Compound  Symmetry  Case  Method  Volume [Å³ per atom]  measured
InN  F-43m, #216  -1.5% (110) biaxial strain  SevenNet-l3i5 (machine-learned potential)  15.9  unstrained InN (P63mc): volume = 15.39 Å³/atom (diffraction)